DFT results

Crystal & Space group & Case & Theory & Remark & Result & experiment \\
\hline
Mn2CoIn & F-43m & -1.5% biaxial strain in the (111) plane & HSE06 & not the ground state & net magnetic moment 2.61 μB/atom & unstrained Mn2CoIn (F-43m): saturation moment per atom 0.475 μB (polycrystal, 5 K, SQUID) \\
Sc$_2$CoAl$_8$ & P4/mmm & - & HSE06 & doubtful: it includes the strain energy of another functional's geometry & formation energy -0.47 eV/atom & - \\
La$_2$Au$_3$Ga & Pmm2 & - & r2SCAN+rVV10 & - & density of states within about 0.2 eV of the Fermi level 0.599 states/eV per atom & - \\
YSi$_2$TaSe$_8$ & I-4m2 & - & r2SCAN & - & formation energy -0.74 eV/atom & - \\
Fr$_2$AgAuS$_2$ & C2/m & - & r2SCAN & - & static dielectric constant 7.5 & - \\
LaYCuZn & F-43m & - & AM05 & - & volume 22.4 Å³/atom & - \\
TiSe$_2$I$_2$ & C2/m & - & GAM & - & mean electron effective mass 1.29 m_e & - \\
CdZnGeS4 & I-4 & - & PET-OMat-S+D3(BJ) (machine-learned potential) & - & volume 21.8 Å³/atom & - \\
CoMoCu & P4/nmm & in the unit cell of TiMoCu & r2SCAN & - & mean distance to the nearest neighbour 2.567 Å; mean distance from the Co site to its 9 nearest neighbours 2.669 Å & - \\
Mg$_2$ScSn & P4/mmm & (001) in-plane biaxial strain of -1.2% & SG4 & - & density of states within about 0.2 eV of the Fermi level 0.365 states/eV per atom; mean Fermi velocity 6.544 10⁵ m/s; energy relative to the unstrained cell 2.968 meV/atom; mean in-plane stress, positive in tension -1.888 GPa & - \\
Ni$_5$SiP & P4/mmm & - & LDA & - & density of states within about 0.2 eV of the Fermi level 0.560 states/eV per atom & - \\
Ti$_2$PdAl$_3$ & R-3m & - & HSE06 & without LO-TO splitting & highest zone-center phonon frequency 512 cm-1 & - \\